vanadium nitride (P63/mmc), (0001) biaxial strain, ε = +1.5% by PET-OMat-S (machine-learned potential) → V/N 8.9 Å³/atom [experiment: unstrained VN (Fm-3m): volume = 8.82 Å³/atom (293 K, diffraction)]
GeHfO4 (P63mc) by LDA (remark: doubtful) → hole conductivity effective mass (directional harmonic mean) 2.956 mₑ
Au2NaKRb4O2 (P4/mmm) by PBEsol → electron effective mass 0.33 mₑ
Ni2PdCoGe4 (Pm) by PET-OMat-S (machine-learned potential) → heat of formation -0.30 eV/atom
tetragonal tungsten disilicide (I4/mmm), +2% biaxial strain parallel to (001), zero out-of-plane strain by revTPSS → density of states within about 0.2 eV of the Fermi energy 0.088 states/eV per atom
Al2Hf3Ca3C2 (P-4m2), -0.5% strain applied along the [110] axis by MACE-MPA-0 (machine-learned potential) → strain energy per atom 0.251 meV per atom, σ (uniaxial, tension positive) -0.793 GPa
AlB5N6 (Amm2) by GFN1-xTB (tight binding) (remark: doubtful: it relaxed to a cell whose proportions differ from the given one's by over 8%) → electron effective mass 1.28 mₑ
ZnMg4S5 (I4/m) by MACE-MPA-0 (machine-learned potential) → elastic stiffness constant C44 50.81 GPa, νH 0.238, longitudinal wave velocity of the polycrystalline aggregate 6.631 km/s, transverse acoustic velocity vT in polycrystalline form 3.887 km/s, Debye temperature (elastic) 494.1 K
AlCuNi (Cm), +2.4% strain applied along the [001] axis by PBEsol → density of states within about 0.2 eV of the Fermi energy 0.503 states/eV per atom
zinc-blende ZnS (F-43m) by GW (G0W0@PBE) → calculated bandgap 3.36 eV [experiment: band gap = 3.8 eV (sphalerite, p-type)]
alpha-CsSnI3 (Pm-3m), -2% uniaxial strain along [001] by PBEsol → V/N 45.8 Å³/atom [experiment: unstrained CsSnI3 (Pnma): volume = 43.59 Å³/atom (300 K, diffraction)]
Fe2MnBGe (I4/mcm) by PBE → heat of formation -0.07 eV/atom